Calculated properties

formula  space group  system  experiment  theory  remark  calculated bandgap energy [eV]
AgH3NBr  P2_1/m, no. 11  -  -  HSE  -  3.8
MoNbS4  Cm, no. 8  -  -  rev-vdW-DF2  -  0.0
In5PAsSb3  Imm2, no. 44  (010)-oriented surface, 8.9-Å-thick slab  -  r²SCAN  -  0.8
CuAl6  I4/mmm  -  -  r²SCAN  -  0.0
NiAlNO  P4/nmm  (101) surface, 12.5 Å film  -  HSE  -  0.0
NiRb3O2  P4_2/mnm, no. 136  (100)-oriented surface, 6.2-Å-thick slab  -  HSE  doubtful  0.7
Ga2PdHf  Pnma, no. 62  (100)-oriented surface, 13.0-Å-thick slab  -  GGA-PBEsol  -  0.0
NiFe4  R-3m, no. 166  (10-11)-oriented surface, 6.3-Å-thick slab  -  BEEF-vdW  -  0.0
scrutinyite (lead dioxide)  -  (010)-oriented surface, 5.9-Å-thick slab  bulk PbO2 (β, P42/mnm): optical gap 1.7 eV  HSE  -  1.5
Pb2BaBr3I3  P-6, no. 174  -  -  GGA-PBEsol  -  2.6
LaPtGe3  I4mm  -  -  HSE  -  0.0
HfGe  -  film, in (001) orientation,, ~10 Å thick, outermost Ge replaced by Pb  -  WC  -  0.0
PtHfGe  P-62m, no. 189  -  -  HISS  -  0.0
Rb2ZrCl4Br2  I4/m  -  Rb2ZrCl4Br2 (alloy, Fm-3m): optical gap 3.78 eV (optical band gap)  HSE  -  4.6
GaCu4Pd7  P-3m1, no. 164  (10-10)-oriented surface, 3.7-Å-thick slab  -  HSE  -  0.0
CuNiPd  I4mm, no. 107  -  -  HSE  -  0.0
zinc-blende gallium bismuthide  -  -  -  GGA-PBEsol  -  0.0
PbGe3STe3  Cm, no. 8  -  -  HSE  -  0.7
AlInAsSb  Pmmn, no. 59  (100)-oriented surface, 7.5-Å-thick slab  -  r²SCAN  -  0.0
PtSrO3  Cmcm, no. 63  (110)-oriented surface, 9.2-Å-thick slab  -  HISS+SOC  -  2.5
Sr4Mg3  -  (110) film, about 9 Å thick, with Zn for the outermost Mg  -  r²SCAN  -  0.0
Y2SiSe  R-3m  -  -  r2SCAN+rVV10  -  0.0
Zn4BeSe3Te2  Imm2, no. 44  (100)-oriented surface, 4.0-Å-thick slab  -  HSE  -  3.0
Rb2AgBiCl6 (rubidium silver bismuth chloride)  I4/m, no. 87  (100)-oriented surface, 7.3-Å-thick slab  -  HSE  -  4.0